At the r²SCAN level, TiRuIrIn (No. 131) shows a formation energy of -0.61 eV/atom.
According to r2SCAN+rVV10, SnNb2O6 (P-31m) has a magnetic moment of 0.00 μB/atom.
According to PBEsol, LiDyPb2 (P4/mmm) has a formation energy of -0.44 eV/atom.
According to linear response in PBEsol, Nb6PbSb (No. 200) has an electron-phonon coupling constant of 0.98.
At the r2SCAN+rVV10 level, CaNi4As2 (No. 136) shows a V/N of 13.8 A^3/atom.
According to r²SCAN, NaAcS2 (No. 166) has a m_e* of 0.61 m_0.
According to HSE06+D3, Ba6Sb3Te2F11 (No. 156) has a calculated E_g^dir of 0.55 eV and a density ρ of 5.53 g/cm3.
According to r2SCAN+rVV10, CsTlI2 (P4/mmm) has a magnetic moment of 0.00 μB/atom.
According to r²SCAN, Lu3Pd2CuAl3 (No. 189) has a width of the spectral range with hyperbolic behavior of 0.00 eV, a C* (CIE L*C*h) of 4, a CIE 1976 lightness (L*) of 79, a CIE a* of -3, a yellowness (b*) of 2 and a lowest principal plasma energy of 3.93 eV.
According to PBEsol, La2C2S (No. 12) has a V/N of 19.7 A^3/atom.
According to r2SCAN+D4, LaBi2O4I (P4/mmm) has a lowest zone-center optical phonon frequency of 52 cm^-1, a maximum zone-center phonon frequency with LO-TO splitting of 511 cm^-1 and a minimum eigenvalue of the static dielectric tensor of 15.49.
According to r2SCAN+rVV10, Ti2GaO (No. 194) has a net transport spin polarization along the majority-spin direction of 0.0 %, a root mean square Fermi velocity of 2.36 10⁵ m/s, a minimum plasma energy ħω_p over all directions of 2.04 eV, a resistivity × mean free path (ρλ) of 16.8 10⁻¹⁶ Ω m², a ρ × λ (best axis) of 13.3 10⁻¹⁶ Ω m² and a worst-axis ρλ product of 35.3 10⁻¹⁶ Ω m².
At the r2SCAN, from the Fermi surface level, PtGaAl (No. 216) shows an average unscreened plasma frequency of 8.39 eV.
According to HSE06, HgBeGeSe4 (I-4) has a calculated E_g^dir of 1.76 eV.
According to r²SCAN, LuInF6 (No. 225) has a V/N of 18.5 A^3/atom.
According to r²SCAN, alpha-cesium orthomolybdate (window: 120 400) has a wavenumber of the most intense Raman band in the 120–400 cm⁻¹ region of 309 cm^-1, a scattering efficiency S of the strongest band at Raman shifts from 120 to 400 cm⁻¹ of 38.1 10⁻⁹ per cm and steradian, a differential Raman cross-section per unit volume summed over all non-LO lines between 120 and 400 cm⁻¹ of 126.6 10⁻⁹ per cm and steradian, an integrated intensity of the strongest Raman peak between 120 and 400 cm⁻¹ relative to the whole spectrum of 13 % and a maximum phonon frequency ω_max at the Gamma point (no NAC) of 906 cm^-1.
According to r2SCAN+rVV10, Cs2LiBiCl6 (No. 225) (remark: without LO-TO splitting) has a maximum zone-center phonon frequency (no LO-TO splitting) of 283 cm^-1.
At the a fit to the RPA's screening (on r2SCAN's bands) level, bismuth thioiodide (BiSI) (No. 59) shows a screening parameter of 1.11 Å⁻¹.
At the r2SCAN+rVV10 level, beta-dimagnesium diphosphate (No. 12) shows a V/N of 10.6 A^3/atom. In the lab, it shows a volume of 10.69 Å³/atom (diffraction).
At the r²SCAN level, lithium niobate-type zinc metagermanate shows a density ρ of 6.52 g/cm3, a decomposition energy (negative if stable) of 81 meV atom⁻¹ and a cohesive energy per atom of 4.47 eV/atom.
At the r2SCAN, for its lowest face level, LiTh3AsO5 (No. 129) shows a γ_s of 0.99 J m⁻² and a surface IP of 2.09 eV.
According to r2SCAN+rVV10, stannite Cu2MnSnS4 (I-42m) has a m_e* of 0.25 m_0.
According to r²SCAN, CaCu2CdZn2 (No. 65) has a width of the spectral range with hyperbolic behavior of 0.00 eV, a C* (CIE L*C*h) of 18, a CIE 1976 lightness (L*) of 88, a CIE a* of -1, a yellowness (b*) of 18 and a lowest principal plasma energy of 5.65 eV.
At the r²SCAN level, Zr3Mo2Al3B (No. 189) shows a V/N of 16.7 A^3/atom.